magnesium cadmium zinc sulfide (MgCdZn₂S₄) (R3m), -2.4% uniaxial strain along [11-20] / SevenNet-l3i5 (machine-learned potential) / strain energy per atom 2.495 meV/atom / uniaxial stress (+ tensile, − compressive) -1.496 GPa
CsHBrI (Pm) / AFQMC / cohesive energy 2.485 eV per atom
zirconium titanium selenide (ZrTiSe₄) (P2/m), -3% uniaxial strain along [010], other dimensions held / optB88-vdW / N(E) within ~0.2 eV of EF 0.221 states/eV per atom
dimolybdenum nitride (Mo₂N) (P-31m), on the lattice of Nb2N / DFT (r2SCAN) / mean NN distance 2.134 Å / Mo-site bond length averaged over the 3 nearest neighbours 2.156 Å
AlB2-type TaB2 (P6/mmm) / DFT-PBEsol / phonon resistivity ρph perpendicular to c at T = 300 K 9.557 μΩ-cm / 300 K lattice-scattering resistivity along c 9.384 μΩ-cm / electron-phonon coupling constant λ 0.852 / electronic MFP λe (T = 300 K) 6.648 nm [lab value: resistivity 14 μΩ cm (298 K, probably sintered sample), resistivity 33 μΩ cm (AlB2 type)]
ScSeF (C2/m) / rVV10 / volume per atom 18.4 Å3/atom
K2HOCl (P21/m), +2% uniaxial strain along [001] / HSE06+BSE / binding energy E_bind of the lowest momentum-direct exciton 1.321 eV / energy of the first bright exciton 4.144 eV / index of refraction at 589 nm (excitons included) 1.681
V-Ni-Zn compound V₄NiZn (P4/mmm) / DFT (r2SCAN) / ρ_calc 7.110 g/cm³ / mean NN distance 2.508 Å / mean separation ⟨d⟩ between vanadium and its 12 closest neighbors 2.643 Å
Pb₂CdZnP₃As (P1) / DFT (r2SCAN) / volume per atom 26.1 Å3/atom
iron rhodium silicide (FeRhSi₂) (P4/mmm) / DFT (LDA) / net magnetization 0.19 μB per atom
MgCaSeS (Amm2), -3.6% uniaxial strain along [010], other dimensions held / DFT-PBEsol (remark: without LO-TO splitting) / maximum zone-center phonon frequency (no LO-TO splitting) 367 cm-1
NiGe (P4/nmm), on the lattice of NiSi / DFT-PBEsol / N(E) within ~0.2 eV of EF 0.282 states/eV per atom / mean Fermi speed 6.419 10⁵ m/s
layered lithium cobalt dioxide / DFT (r2SCAN) / formation energy from the elements -1.76 eV per atom [lab value: formation enthalpy -678.1 kJ/mol (powder, 298 K, high-temperature oxide melt drop solution calorimetry)]
cesium hexaiodohafnate (Cs₂HfI₆) (Fm-3m) / DFT (r2SCAN) (remark: without LO-TO splitting) / maximum zone-center phonon frequency (no LO-TO splitting) 149 cm-1
η-Sn₄Au (Ccce), -1.5% uniaxial strain along [100] / DFT-PBEsol / theoretical energy gap 0.00 eV
AlAuSSe (Pm) / HISS / theoretical minimum direct band gap 1.546 eV
rock-salt magnesium selenide (Fm-3m), +3.6% uniaxial strain along [001], other dimensions held / DFT (r2SCAN) (remark: without LO-TO splitting) / maximum zone-center phonon frequency (no LO-TO splitting) 186 cm-1
Mn-Pd compound MnPd₂ (Immm) / DFT-PBEsol (remark: not the ground state; without LO-TO splitting) / maximum zone-center phonon frequency (no LO-TO splitting) 212 cm-1
Al2NP (P3m1) / DFT-PBEsol / arithmetic mean of the Voigt and Reuss shear moduli 54.99 GPa / VRH Young's modulus 142.6 GPa / second-order elastic constant C11 188.1 GPa / second-order elastic constant C12 71.95 GPa / second-order elastic constant C13 75.02 GPa / second-order elastic constant C33 237.3 GPa
titanium cobalt silicide (TiCoSi) (P-62m) / DFT-PBEsol / room-temperature resistivity 98.1 μΩ-cm
Rb₃KSeTe (R3m) / mBEEF / formation energy from the elements -1.20 eV per atom
anticotunnite dilithium oxide, -1% uniaxial strain along [010] / DFT (r2SCAN) / maximum distance from O to its first-shell neighbors 2.067 Å / mean strain normal to the load axis 0.129 %
cadmium beryllium sulfide (CdBe₂S₃) (I-4m2) / PET-OMAD-S (machine-learned potential) / arithmetic mean of the Voigt and Reuss shear moduli 38.17 GPa / VRH Young's modulus 98.67 GPa / second-order elastic constant C11 135.2 GPa / second-order elastic constant C12 31.26 GPa / second-order elastic constant C13 62.90 GPa / second-order elastic constant C33 134.6 GPa
wurtzite beryllium monoxide, +3.6% uniaxial strain along [1-100], other dimensions held / Tersoff (force field) / strain energy per atom 13.34 meV/atom / uniaxial stress (+ tensile, − compressive) 15.67 GPa
Zn₂HgCdTe₃Se (Cm) / DFT-PBEsol / formation energy from the elements -0.36 eV per atom
P₈SeS₃ (P1) / rVV10 (remark: doubtful: the gap is so narrow that the bands may be inverted) / CBM effective mass 0.34 m₀
RbKCa2Sb2 (P4mm) / DFT-PBEsol / second-order elastic constant C33 32.07 GPa / second-order elastic constant C44 6.23 GPa / Poisson's ratio from the Hill-averaged bulk and shear moduli 0.291 / polycrystalline P-wave velocity 3.191 km/s / isotropic aggregate VS 1.731 km/s / Debye temperature ΘD from the average sound velocity 170.2 K
potassium lithium fluoride (K₂LiF₃) (C2/c) / DFT (LDA) / CBM effective mass 0.59 m₀
Zn₆MgSe₆Te (R3m) / DFT (r2SCAN) / hole effective mass (harmonic mean over directions) 0.464 m₀
L12 Pt3Pb (Pm-3m) / PET-MAD-S 1.6 (machine-learned potential) (remark: without LO-TO splitting) / maximum zone-center phonon frequency (no LO-TO splitting) 142 cm-1
In-Pd-Ni compound In₂PdNi (P4/mmm) / PET-OMat-S (machine-learned potential) / wavenumber of the lowest-lying optical phonon at the Brillouin zone centre (negative if imaginary) 51.05 cm-1
lithium yttrium selenide (LiYSe₂) (R3m) / WC / CBM effective mass 0.63 m₀